Simulation summary

crystal; space group; case; functional; remark; result; expt.
Zn2SiO4; I-42d; -3% biaxial strain in the (001) plane; SevenNet-0 (machine-learned potential); -; atomic volume 11.6 A^3/atom; unstrained Zn2SiO4 (R-3): volume 12.52 Å³/atom (diffraction)
C16 Zr2Ni; I4/mcm; -0.8% biaxial strain in the (001) plane; GGA-PBE; -; atomic volume 18.3 A^3/atom; unstrained Zr2Ni (I4/mcm): volume 18.32 Å³/atom (diffraction)
SiO2; Ima2, #46; -; GGA-PBEsol; -; electron effective mass 0.60 m_e; SiO2 (amorphous): electron mass 0.5 m_e (film, tunnelling effective mass, thermally grown thin oxide, Fowler-Nordheim tunnelling)
β-MoGe2; I4/mmm; +1% biaxial strain in the (001) plane, other dimensions held; GGA-PBEsol; -; "DOS within ~0.2 eV of E_F 0.233 states/eV per atom; Fermi velocity averaged over the Fermi surface 3.893 10⁵ m/s; strain energy 3.828 meV/atom; mean in-plane stress (negative in compression) 4.254 GPa"; -
TiSnSr2O6; Pmm2, #25; -; LAK; -; heat of formation -3.02 eV per atom; -
Nb3WC2N2; Pm, #6; -; r²SCAN; -; DOS within ~0.2 eV of E_F 0.366 states/eV per atom; -
Hg6S5Se; P3m1, #156; on the lattice of Cd6S5Se; GGA-PBEsol; -; "average nearest-neighbor distance 2.534 Å; ⟨d_NN⟩ (Hg site, 4-fold coordination) 2.545 Å"; -
cubic HfO2; -; -; r²SCAN; doubtful: it includes the strain energy of another functional's geometry; heat of formation -3.84 eV per atom; HfO2 (phase not stated): formation enthalpy -3.8476 eV/atom
Cu5W; P6_322, #182; at 3 GPa; EAM (force field); -; atomic volume 12.2 A^3/atom; -
Al3Cu3Ni; Cm, #8; -1.5% uniaxial strain along [010]; GGA-PBEsol; -; "DOS within ~0.2 eV of E_F 0.245 states/eV per atom; strain energy -0.005 meV/atom; tension-positive uniaxial stress -0.004 GPa"; -
RbZn4As3; P4/mmm; +0.75% biaxial strain in the (001) plane; r²SCAN; -; "strain energy 0.787 meV/atom; mean in-plane stress (negative in compression) 0.743 GPa"; -
CdSn2As2; R-3m; -; LDA; -; atomic volume 23.7 A^3/atom; -